Calculations on CuK2BAs2 in Cmcm, #63 with r²SCAN yield a volume per atom of 29.9 Å3/atom.
With r²SCAN, we obtain for Nb4Ag2O11 in Cc, #9 a magnetization M of 0.00 μB/atom.
Calculations on PdSeS in P212121 with r2SCAN+rVV10 yield a magnetization M of 0.00 μB/atom.
With r2SCAN, for the best-conducting or the mean polarisation, we obtain for CuSeS in Pca2_1, #29 a lowest plasmon energy ħω_p (highest-conductivity or averaged polarization) of 1.74 eV.
With r2SCAN+rVV10, we obtain for Ge3As2Te6 in R-3m, #166 an electron effective mass of 0.12 m_0.
With HSE06, we obtain for PTeI in P3m1, #156 a theoretical band gap E_g of 1.17 eV.
With r²SCAN, we obtain for MgBa2 in I4/mcm, #140 a volume per atom of 53.1 Å3/atom.
Calculations on Th2InN2 in I4/mmm, #139 with PBE yield a magnetization M of 0.00 μB/atom.
With r²SCAN, we obtain for SnLi2GeO4 in C2, #5 a volume per atom of 12.0 Å3/atom.
Calculations on GaGeP in Pmn2_1, #31 (gap: HSE06, wavelength: 589, thickness: 500) with r2SCAN with independent particles and HSE06's gap yield a polarization anisotropy of the absorption onset of 0.28 eV, an absorption coefficient at 589 nm of 1.94 per μm, a photovoltaic efficiency limit for an absorber thickness of 500 nm of 17.3 % and an IPA optical dielectric constant of 10.95.
Calculations on ε-indium(II) selenide with DD-r2SCANH with spin-orbit coupling yield a DD-r2SCANH minimum direct gap minus fundamental gap of 0.00 eV.
With r²SCAN, we obtain for BAsO3 in P2_13, #198 an electronic dielectric constant of 2.11, a frequency of the lowest Γ-point optical mode of 45 cm-1 and a wavenumber of the highest vibrational mode at the Brillouin zone center with TO–LO splitting of 1396 cm-1.
With HSE06, we obtain for caesium aluminium molybdate in P-3m1, #164 (remark: without LO-TO splitting) a highest phonon wavenumber at q = 0 (without LO–TO splitting) of 1041 cm-1.
With r²SCAN, we obtain for Cu2SrO2 in I4_1/amd, #141 a volume per atom of 14.6 Å3/atom.
With r²SCAN, we obtain for rubidium hexafluorotantalate(V) in R-3, #148 an electronic dielectric constant of 2.12, a frequency of the lowest Γ-point optical mode of 74 cm-1 and a wavenumber of the highest vibrational mode at the Brillouin zone center with TO–LO splitting of 686 cm-1.
With r2SCAN+rVV10, we obtain for alpha-MoO3 in Pnma a volume per atom of 12.4 Å3/atom. Experimentally, MoO3 (Pnma) has a volume of 12.68 Å³/atom (293 K, diffraction).
Calculations on ZnSe6 in C2 (gap: HSE06, wavelength: 589, thickness: 500) with r2SCAN+rVV10 with independent particles and HSE06's gap, where absorption reaches 1 per μm (remark: by direct transitions alone, 0.10 eV above the indirect gap) yield an E(α = 1 μm⁻¹) of 1.96 eV.
Calculations on silver diphosphide in P2_1/c, #14 with HSE06 yield a theoretical smallest direct gap of 1.35 eV.
Calculations on BeZn3S4 in Pmm2, #25 with r²SCAN yield a magnetization M of 0.00 μB/atom.
With r2SCAN+rVV10, we obtain for Bi3SBr3 in P2_1/m, #11 a formation energy of -0.54 eV per atom.
Calculations on MnCrO4 in Cmmm with r²SCAN yield a maximum local magnetic moment of 2.43 μB, a J_s of 0.00 T, an absolute DOS spin polarization at E_F of 0.0 % and a ferromagnetic stabilization energy relative to the lowest competing magnetic order of -14 meV per magnetic atom. In experiments on Mn0.5Cr0.5O2 (alloy, orthorhombically distorted rutile, CaCl2 type, Pnnm), the saturation moment per atom is 0.107 μB.
Calculations on InAg3Se2I2 in P-4m2, #115 with r2SCAN+rVV10 yield a ρ_calc of 5.74 g cm⁻³, an energy above the convex hull of competing phases of 25 meV/atom and a cohesive energy per atom of 2.92 eV per atom.
With r2SCAN+rVV10, we obtain for chromium thiobromide in P4_2/mmc, #131 a volume per atom of 21.2 Å3/atom.
With r²SCAN, we obtain for Rb2CuScBr6 in Fm-3m a volume per atom of 30.0 Å3/atom.
Calculations on Lu3Si3C2H in P-62m, #189 with r²SCAN yield a magnetization M of 0.00 μB/atom.
With r2SCAN+rVV10, we obtain for MnSiP2 in I-42d a formation energy of -0.38 eV per atom.
Calculations on cesium ditungstate in Cmce, #64 with r²SCAN yield an electronic dielectric constant of 2.95, a frequency of the lowest Γ-point optical mode of -38 cm-1 and a wavenumber of the highest vibrational mode at the Brillouin zone center with TO–LO splitting of 979 cm-1.
With HSE06, we obtain for CdGaAsS in R3m a theoretical band gap E_g of 1.40 eV.
With r²SCAN, we obtain for PdRb2H2 in Fdd2, #43 a ρ_calc of 3.39 g cm⁻³ and a cohesive energy per atom of 2.32 eV per atom.
Calculations on TeO3 in R-3c with HSE06 yield a formation energy of -0.78 eV per atom. Experimentally, it has a formation enthalpy of -348 kJ/mol (298 K).
Calculations on AlY2Ge2 in P4/mbm, #127 with PBEsol yield a fully quasi-harmonic average linear thermal expansivity at room temperature using the PBEsol functional of 16.3 ppm/°C, a PBEsol percentage of the other modes' thermal expansion cancelled at room temperature by phonons that stiffen on expansion of 0.0 % and a PBEsol-calculated average linear TEC mismatch with a 21 × 10⁻⁶ K⁻¹ target at room temperature of 6.1 ppm/°C.
Calculations on GaNaTe2 in I-42d, #122 with r²SCAN yield a magnetization M of 0.00 μB/atom.